Compound; Space group; Case; Theory; Remark; Result; observed
TiRe2B4; Immm; -; DFT (r2SCAN); -; "ρ 11.85 g/cm3; ΔE vs. competing phases 134 meV/atom; cohesion energy 6.91 eV per atom; Fermi-level density of states 0.28 per eV per atom"; -
Mo2SbS2; P21/m; -; DFT (r2SCAN); -; V/N 19.2 Å³/atom; volume = 18.68 Å³/atom (diffraction)
NaMg2GaTe4; I-42m; -; r²SCAN+rVV10; -; "modulus of elasticity in shear 10 GPa; modulus of elasticity 27 GPa"; -
HgTeO3 (mercury(II) tellurite); P-1; -; DFT (r2SCAN); -; V/N 15.9 Å³/atom; -
Cd2OF2; Ibca; -; r²SCAN+rVV10; -; magnetic moment 0.00 Bohr magnetons per atom; -
NiCu4Ge(100) surface; P21/m; nonmagnetic calculation; DFT (r2SCAN); -; surface energy γ 1.35 J/m^2; -
InAlCl4; Pnma; (211) surface; DFT (r2SCAN); -; surface energy γ 0.08 J/m^2; -
La5Bi3; P63/mcm; (0001) surface; RPBE; on (0001), next to La; ΔE‡(N2* dissociation, RPBE) 0.55 eV; -
CaCdSe2; R-3m; -; r²SCAN+rVV10; -; calculated lowest direct bandgap 2.39 eV; -
P4O6S; P21/c; (100) surface; DFT (r2SCAN); on (100), next to P; "energy barrier for dissociating gaseous H2 on the surface (r²SCAN) 1.5 eV; EFS(H2 dissociation, adjacent fragments, r²SCAN) 1.22 eV; r2SCAN saddle-point energy for H2 dissociation 1.50 eV"; -
Zr3TiIn4Si6Te2; Amm2; -; DFT (r2SCAN); -; "ρ 6.04 g/cm3; ΔE vs. competing phases 53 meV/atom; cohesion energy 4.53 eV per atom; Fermi-level density of states 0.29 per eV per atom"; -
SrInVO5; C2/c; -; hybrid DFT (HSE06); -; calculated lowest direct bandgap 4.10 eV; -
RbGaS2; C2/c; point defect P(S); DFT (r2SCAN); -; room-temperature linewidth of the acceptor emission band 0.40 eV; -
ScHf9N12; P2/m; (310) surface; DFT (r2SCAN); -; surface energy γ 1.49 J/m^2; -
TiIrVO6; P-421m; -; DFT (r2SCAN); -; magnetic moment 0.00 Bohr magnetons per atom; -
Sr2Pa2O7; Fd-3m; -; hybrid DFT (HSE06); -; calculated lowest direct bandgap 2.98 eV; -